With rSCAN, we obtain for CdHg2Se2Te in #44 a density of states within about 0.2 eV of the Fermi level of 0.416 states/eV per atom.
Calculations on NbP2V in #44 with PBEsol (remark: doubtful) yield a density of states within about 0.2 eV of the Fermi level of 0.235 states/eV per atom.
Calculations on In3AuP4 in Pmmm (on the lattice of In3GaP4) with PBEsol yield a density of states within about 0.2 eV of the Fermi level of 0.377 states/eV per atom.
Calculations on GdLaRu4Si4 in #65 ((010)-plane biaxial strain: -0.5%) with r2SCAN yield a density of states within about 0.2 eV of the Fermi level of 0.480 states/eV per atom, a spin polarisation near the Fermi level of -2.76 % and a largest spin moment on one atom of 6.826 μB.
With LDA, we obtain for InMg2Mn in #225 a density of states within about 0.2 eV of the Fermi level of 0.537 states/eV per atom, a mean Fermi velocity of 6.146 10⁵ m/s, a spin polarisation near the Fermi level of -40.73 % and a largest spin moment on one atom of 4.123 μB.
Calculations on MoSi2-type CuHf2 in #139 (+1.2% uniaxial deformation along [001]) with PBEsol yield a density of states within about 0.2 eV of the Fermi level of 0.493 states/eV per atom, a mean Fermi velocity of 4.136 10⁵ m/s, an energy relative to the unstrained cell of 0.738 meV/atom and a uniaxial stress, positive in tension of 1.280 GPa.
With r2SCAN+D3(BJ)-ATM, we obtain for Al2NP in #156 a density of states within about 0.2 eV of the Fermi level of 0.115 states/eV per atom.
Calculations on bcc iron (-2.4% uniaxial deformation along [001]) with PBEsol yield a density of states within about 0.2 eV of the Fermi level of 0.952 states/eV per atom, a mean Fermi velocity of 4.140 10⁵ m/s, a spin polarisation near the Fermi level of 44.12 %, a largest spin moment on one atom of 2.083 μB, an energy relative to the unstrained cell of 4.615 meV/atom and a uniaxial stress, positive in tension of -5.487 GPa. Experimentally, unstrained Fe (Im-3m) has an ordered moment of 2.2 μB (for Fe, neutron scattering).
With rev-vdW-DF2, we obtain for Cd2SSe in Amm2 (remark: doubtful) a density of states within about 0.2 eV of the Fermi level of 0.062 states/eV per atom.
Calculations on CGaTi2 MAX phase with PBEsol yield a density of states within about 0.2 eV of the Fermi level of 0.332 states/eV per atom.
With r2SCAN, we obtain for AlAuO2 in #166 (remark: doubtful) a density of states within about 0.2 eV of the Fermi level of 0.035 states/eV per atom.
With PBE+D3(BJ), we obtain for NbS2Te2W in #156 (uniaxial [11-20] strain of +3%, laterally clamped) a density of states within about 0.2 eV of the Fermi level of 0.636 states/eV per atom, an energy relative to the unstrained cell of 7.793 meV/atom and a uniaxial stress, positive in tension of 4.112 GPa.
Calculations on FeMnNi5Pd in #38 (-3.6% uniaxial deformation along [010]) with AM05 yield a density of states within about 0.2 eV of the Fermi level of 0.757 states/eV per atom, a spin polarisation near the Fermi level of -42.36 % and a largest spin moment on one atom of 3.272 μB.
Calculations on a sheet of TiReS4 with PBEsol yield a density of states within about 0.2 eV of the Fermi level of 0.318 states/eV per atom.
Calculations on AgNiRu6 in #187 (lattice parameters set to Co6AgNi values) with PBEsol yield a density of states within about 0.2 eV of the Fermi level of 1.194 states/eV per atom.
Calculations on TaVS2 in R-3m with PBEsol yield a density of states within about 0.2 eV of the Fermi level of 1.087 states/eV per atom, a mean Fermi velocity of 3.249 10⁵ m/s, a spin polarisation near the Fermi level of 0.54 % and a largest spin moment on one atom of 0.286 μB.
Calculations on W3HfSi5 in Cm with TPSS yield a density of states within about 0.2 eV of the Fermi level of 0.370 states/eV per atom.
Calculations on Ag6CSe in #187 with AM05 yield a density of states within about 0.2 eV of the Fermi level of 0.279 states/eV per atom.
Calculations on alpha-titanium (at 2 GPa) with AM05 yield a density of states within about 0.2 eV of the Fermi level of 1.089 states/eV per atom and a mean Fermi velocity of 2.717 10⁵ m/s.
Calculations on AgLi2Sn in #225 with LDA yield a density of states within about 0.2 eV of the Fermi level of 0.265 states/eV per atom, a mean Fermi velocity of 11.32 10⁵ m/s, a shear modulus (Hill average) of 29.25 GPa, a Young's modulus (Hill average) of 75.88 GPa, an elastic constant C11 of 75.61 GPa and an elastic constant C12 of 55.76 GPa.
With PBE, we obtain for ordered Ni2In0.5Ga0.5 in #187 (remark: doubtful) a density of states within about 0.2 eV of the Fermi level of 0.517 states/eV per atom.
Calculations on ordered Ge0.125Si0.875 in #146 with GFN1-xTB (tight binding) yield a density of states within about 0.2 eV of the Fermi level of 0.114 states/eV per atom.
With PBE+rVV10L, we obtain for ZrNbC2 in P4/mmm (on the lattice of TiNbC2) a density of states within about 0.2 eV of the Fermi level of 0.288 states/eV per atom and a mean Fermi velocity of 6.997 10⁵ m/s.
Calculations on MoSi2-type AlAu2 in #139 with LAK yield a density of states within about 0.2 eV of the Fermi level of 0.217 states/eV per atom and a mean Fermi velocity of 12.59 10⁵ m/s.